First-principles data

Within rev-vdW-DF2, orthorhombic SiSe<sub>2</sub> [#72] ((100) plane strained biaxially by +0.5%) is found to have a mean electron mass of 0.59 m_e.
Within GGA-PBEsol, MnCoPdNi [#25] ((010) plane strained biaxially by -1%) is found to have a density of states within about 0.2 eV of the Fermi level of 0.887 states/eV per atom, a mean Fermi velocity of 2.609 10⁵ m/s, a spin polarisation near the Fermi level of -34.02 %, a largest spin moment on one atom of 3.291 μB, an energy relative to the unstrained cell of 1.821 meV/atom and a mean in-plane stress, positive in tension of -2.396 GPa.
TaWAl [#187] was studied in MACE-MPA-0 (machine-learned potential), where its volume equals 16 Å³/atom.
CdZnSSe [#156] was studied in GGA-PBEsol, where its lattice constant a equals 4.047 Å, its lattice constant c equals 6.649 Å, its density equals 5.085 g/cm³ and its mean distance to the nearest neighbour equals 2.402 Å.
Ta<sub>3</sub>VO<sub>10</sub> [#6] ((100) plane strained biaxially by +1.5%) was studied in GGA-PBEsol (remark: doubtful), where its shortest distance from Ta to its first shell of neighbours equals 1.874 Å and its strain normal to the (100) plane equals -0.736 %.
HfZrNbN<sub>3</sub> [#164] was studied in GGA-PBE, where its lattice constant a equals 3.193 Å, its lattice constant c equals 15.61 Å, its density equals 9.748 g/cm³ and its mean distance to the nearest neighbour equals 2.244 Å.
AgAuS [#63] was studied in MS2 (remark: doubtful: it relaxed to a cell whose proportions differ from the given one's by over 8%), where its hole mass (harmonic mean over directions) equals 0.187 m_e.
Co<sub>3</sub>Mn [#221] ((001) plane strained biaxially by +0.5%) was studied in GGA-PBEsol (remark: doubtful), where its volume equals 10 Å³/atom.
Within GGA-PBE, TaVNb2O10 [P1] (-3% biaxial strain in the (010) plane) is found to have a lattice constant a of 5.344 Å, a lattice constant b of 5.658 Å, a lattice constant c of 6.447 Å, a density of 5.115 g/cm³, a mean distance to the nearest neighbour of 1.812 Å and a shortest distance from Nb to its first shell of neighbours of 1.779 Å.
Within GFN1-xTB (tight binding), wurtzite GaN (+2% biaxial strain in (0001), no Poisson relaxation) (remark: without LO-TO splitting) is found to have a top optical phonon of 444 cm-1. When unstrained GaN (P63mc) is measured, the highest zone-centre phonon is 692 cm⁻¹ (300 K, inelastic x-ray scattering).
Within PET-MAD-S 1.6 (machine-learned potential), RbC<sub>8</sub> [#191] ((0001) plane strained biaxially by +2%) is found to have a volume of 14 Å³/atom.
Ti3VO8 [Cm] was studied in GGA-PBE, where its lattice constant a equals 10.41 Å, its lattice constant b equals 3.818 Å, its lattice constant c equals 7.520 Å, its density equals 3.853 g/cm³, its mean distance to the nearest neighbour equals 1.889 Å and its β of the conventional cell equals 111.6 °.
W<sub>2</sub>S<sub>3</sub>Se [#164] (ordered, space group P-3m1, 5% unlike pairs) was studied in BLYP (remark: doubtful: it includes the strain energy of another functional's geometry), where its energy relative to the P-3m1 order with 20% unlike pairs equals -0.269 meV/atom.
Co3NiAl4 [Im-3m] was studied in GGA-PBE, where its density equals 6.060 g/cm³, its mean distance to the nearest neighbour equals 2.481 Å, its lattice constant a equals 5.731 Å and its mean distance from the Al site to its 8 nearest neighbours equals 2.481 Å.
Within r²SCAN, Ge2S3Se [P3m1] (on the lattice of Ti2S3Se) is found to have a density of states within about 0.2 eV of the Fermi level of 0.134 states/eV per atom.
Within GGA-PBEsol, BaSr2Ti3O9 [Cmmm] (-1% biaxial strain in the (001) plane) is found to have an energy relative to the unstrained cell of 3.205 meV/atom and a mean in-plane stress, positive in tension of -3.993 GPa.
Within GGA-PBEsol, Bi<sub>2</sub>FeAlO<sub>6</sub> [#146] (uniaxial [0001] strain of -0.5%) (remark: not the ground state) is found to have a largest spin moment on one atom of 3.950 μB, an energy relative to the unstrained cell of 0.203 meV/atom and a uniaxial stress, positive in tension of -0.777 GPa.
Within MACE-MPA-0 (machine-learned potential), ZnPbS<sub>2</sub> [#99] is found to have an energy of formation of -0.4 eV/atom.
Zn2AsBr [R3m, #160] was studied in HSE, where its calculated smallest direct gap equals 0.291 eV.
Cd<sub>3</sub>SeTe<sub>2</sub> [#44] (+1.5% biaxial strain in (010), no Poisson relaxation) was studied in r²SCAN, where its hole mass (harmonic mean over directions) equals 0.213 m_e and its mean in-plane stress, positive in tension equals 1.402 GPa.
Within Stillinger-Weber (force field), a freestanding sheet of MoSTe is found to have a mean in-plane Young's modulus of the sheet of 75.24 N/m.
Within GGA-PBEsol, CsCl-type TiZn is found to have a density of 6.312 g/cm³, a mean distance to the nearest neighbour of 2.685 Å, a lattice constant a of 3.100 Å and a mean distance from the Ti site to its 8 nearest neighbours of 2.685 Å. Measurements on it find a = 3.146 Å (B2 (CsCl type)).
Within GGA-PBE, AlInN<sub>2</sub> [#129] is found to have a volume of 11 Å³/atom.
Within GGA-PBE, YGaO3 [C2/m] is found to have a mean distance from the Y site to its 6 nearest neighbours of 2.282 Å.
HfZrO<sub>4</sub> [#50] was studied in MS2, where its calculated band gap equals 4.6 eV.
HfZrS<sub>4</sub> [#119] was studied in GGA-PBEsol, where its shear modulus (Hill average) equals 28.07 GPa, its Young's modulus (Hill average) equals 72.52 GPa, its elastic constant C11 equals 226.6 GPa, its elastic constant C12 equals 35.44 GPa and its elastic constant C13 equals 23.16 GPa.
Ta<sub>3</sub>Ni<sub>2</sub>Si [#227] (at p = 7.5 GPa) was studied in GGA-PBEsol (remark: doubtful: the average over energy may be far from the value at the Fermi level itself, and can even change the other way), where its density of states within about 0.4 eV of the Fermi level equals 0.828 states/eV per atom.
Within GGA-PBEsol, Zn<sub>2</sub>SSe [#160] (uniaxial [0001] strain of +1.2%) is found to have a volume of 21 Å³/atom.
YCr<sub>6</sub>Ge<sub>5</sub>Si [#63] was studied in GGA-PBE, where its volume equals 14 Å³/atom.
tetragonal Mn2K2RbF7 [No. 139] (+1.5% equibiaxial strain in (001), other strain components zero) was studied in GGA-PBE (remark: not the ground state; doubtful), where its hole mass (harmonic mean over directions) equals 1.305 m_e.
Within WC, a freestanding sheet of BiSbTe<sub>3</sub> is found to have a calculated smallest direct gap of 1.058 eV.
MgCd<sub>5</sub>S<sub>6</sub> [#157] (uniaxial [0001] strain of +2%) was studied in r²SCAN, where its mean electron mass equals 0.18 m_e.